DFT results

Pb2ZrNbO6 (R3m), Ga substituting for Pb (site 1 of 2), 1 in 8 | SevenNet-l3i5 (machine-learned potential) | substitution energy: -0.63 eV
InTlF₃ (C2/m) | LDA | mean electron mass: 0.48 m_e
Sn₂GaTi₆ (P31m), neutral tin self-interstitial (Snᵢ), periodic cell with 27 atoms | HSE06 | density of states within about 0.4 eV of the Fermi level: 0.588 states/eV per atom
Al2Fe25 (I4/mmm), middle pair | r²SCAN | density of states within about 0.4 eV of the Fermi level: 0.692 states/eV per atom | spin polarisation near the Fermi level: -57.56 % | net spin moment of the cell: 66.75 μB | largest spin moment on one atom: 2.893 μB
Ni₂YCaAs₂ (P3̄m1) | AM05 | energy of formation: -0.96 eV/atom
strontium metatantalate (C2/m) | HSE06 | volume: 14.7 Å³/atom; vs measured: SrTa2O6 (Pnma): volume = 13.12 Å³/atom (diffraction)
GaGeSb (P3̄m1), neutral antimony-site vacancy (V_Sb), 24-atom simulation cell, with respect to the elemental phases | r²SCAN (remark: doubtful: it includes the strain energy of another functional's geometry) | defect formation energy: 2.50 eV
CsRbAuCl (R3m), (11-20) surface, 12.0 Å film | r²SCAN | electron affinity: 1.59 eV
ordered Hf₀.₅Ti₀.₅VGe (I4mm) | r²SCAN | lattice constant a: 3.654 Å | lattice constant c: 14.16 Å
Nb₈TaTi₂, (001) slab, thickness: approx. 12 Å, indexing: ordered cell, substitution: Zr for outermost Nb | PBEsol | work function: 3.34 eV
ordered In₀.₇₅Al₀.₂₅N (Pm), boron-for-aluminum substitution (B_Al) (site 1 of 2), 1 in every 4 substituted | HSE06 | theoretical widest gap near the Fermi level: 1.275 eV | theoretical gap between filled and empty levels: 1.275 eV
CdI2-type nickel(IV) oxide | HSE06+D3(BJ) | theoretical widest gap near the Fermi level: 2.695 eV | theoretical gap between filled and empty levels: 2.695 eV
MgRuNiAl (F-43m), (110) surface, 4.2 Å film | optB86b-vdW (remark: doubtful: it includes the strain energy of another functional's geometry) | surface energy: 1.86 J/m2
Rh5CoAl4 (P4/mmm) | vdW-DF | theoretical band gap: 0.00 eV
MoRu4Ni3 (Pmm2), Co substituting for Ru (next to 4 Mo, 4 Ni and 4 Ru), 1 in 16 | HISS | density of states within about 0.4 eV of the Fermi level: 0.659 states/eV per atom
MgZn7Se2Te6 (P1) | HSE06 | theoretical widest gap near the Fermi level: 2.043 eV | theoretical gap between filled and empty levels: 2.043 eV